r2SCAN+rVV10 run on Na5TbW4O16 (I41/a) finished: mean atomic volume = 13.9 Å^3/atom
DFT (r2SCAN) run on Ca₃Ni₁₁B₄ (No. 191) finished: mean atomic volume = 11.8 Å^3/atom
r2SCAN+U run on KFeIr₂O₈ (No. 13) finished: mean atomic volume = 12.6 Å^3/atom
DFT (PBE) run on Cs₂TlLuF₆ (No. 225) finished: mean atomic volume = 23.1 Å^3/atom
DFT (r2SCAN) run on rubidium iodide (No. 194) finished: mean atomic volume = 63.3 Å^3/atom; vs lab value: RbI (Fm-3m): volume = 49.47 Å³/atom (diffraction)
DFT (r2SCAN) run on LaLuSb (No. 139) finished: mean atomic volume = 30.3 Å^3/atom
rev-vdW-DF2 run on tin(IV) hydride (No. 139) finished: mean atomic volume = 11.6 Å^3/atom
DFT (r2SCAN) run on Au₄Al (No. 128) finished: mean atomic volume = 18.6 Å^3/atom; vs lab value: Au4Al (P213): volume = 16.59 Å³/atom (diffraction)
DFT (r2SCAN) run on silver(III) fluoride (No. 167) finished: mean atomic volume = 15.2 Å^3/atom
r2SCAN+rVV10 run on TlVF₃ (No. 221) finished: mean atomic volume = 14.3 Å^3/atom
DFT (PBE) run on Rb₂NaLuCl₆ (No. 225) finished: mean atomic volume = 30.7 Å^3/atom
hybrid DFT (HSE06) run on LiCu₃HfSe₄ (No. 215) finished: mean atomic volume = 22.2 Å^3/atom